formula, symmetry, system, theory, remark, result, measured
Ca2N (dicalcium nitride), -, "slab model of the (11-20) surface, about 7 Å thick, with Sr for the outermost Ca", LDA, -, E_vac − EF 2.31 eV, -
2H-tin disulfide, P-3m1, "Se substituting for Sn (Se_Sn), 1 in 9", HSE06, -, calculated maximum bandgap in the neighbourhood of the Fermi energy 2.181 eV; calculated gap between the highest occupied and lowest unoccupied levels 2.181 eV, undoped SnS2 (P-3m1): band gap 2.34 eV (indirect absorption edge at 5-300 K)
Ba2In, Pnma, "(010) slab, 5.8 Å film", r2SCAN, -, mean density of states in a window of roughly ±0.2 eV centred on EF 0.866 states/eV per atom, -
Mg3PtPd2, P4/mmm, "(110) surface, 12.7 Å film", MS-B86bl, doubtful: it includes the strain energy of another functional's geometry, E_surf 1.35 J/m², -